hafnium orthosilicate (#216) by PBE => enthalpy of formation -2.97 eV per atom [lab value: HfSiO4 (I41/amd): formation enthalpy -2050 kJ/mol (powder, 298 K, drop solution calorimetry)]
corundum-type indium(III) oxide (#167) by PBEsol => enthalpy of formation -1.66 eV per atom [lab value: formation enthalpy -925.92 kJ/mol (α, 298 K)]